| Crystal | Symmetry | System | measured | Method | Result |
|---|---|---|---|---|---|
| RuIr | P-6m2 | - | - | SCAN | N(E) within ~0.2 eV of EF 0.812 states/eV per atom |
| wurtzite AlSb | - | - | AlSb (F-43m): electron mass 0.39 m_e (300 K) | DFT-PBEsol | effective mass of electrons 0.15 m₀ |
| rutile SnO2 | - | ε_biax = -1% in the (001) plane | unstrained SnO2 (P42/mnm): band gap 3.6 eV (300 K, optical) | HSE03 | calculated min. direct gap 2.596 eV |
| B3 ZnO | - | uniaxial strain ε = +2% along [001] | unstrained ZnO (P63mc): volume 11.90 Å³/atom (293 K, diffraction) | PET-MAD-S 1.6+D3(BJ) (machine-learned potential) | average volume per atom 11.7 Å3/atom |